Computed values

At the Tersoff (force field) level, ordered Ge₀.₂₅Si₀.₇₅ (C2/m, #12) (at a pressure of 4 GPa) shows a volume of 20 Å³/atom.

At the optB88-vdW level, NiAs-type NiBi (P63/mmc) (-2% uniaxial strain along [0001]) shows a volume of 20 Å³/atom.

According to r²SCAN+D3(BJ)-ATM, Ga₃P₂As (Imm2, #44) has a volume of 21 Å³/atom.

At the PBE level, anatase-type SnO2 (I41/amd) shows a volume of 15 Å³/atom. Experimentally, SnO2 (P42/mnm) has a volume of 11.91 Å³/atom (diffraction).

According to PBEsol, TiWC (P3m1, #156) (at a pressure of 10 GPa) has a volume of 12 Å³/atom.

At the SevenNet-0 (machine-learned potential) level, CaV₄O₈ (R-3m, #166) shows a volume of 13 Å³/atom.

At the PBEsol level, MnFeCo₃Ni₃ (P-4m2, #115) (at a pressure of 6 GPa) shows a volume of 10 Å³/atom.

At the PBE level, GeSi₂O₆ (C2, #5) (-1% (001) biaxial strain) shows a volume of 13 Å³/atom.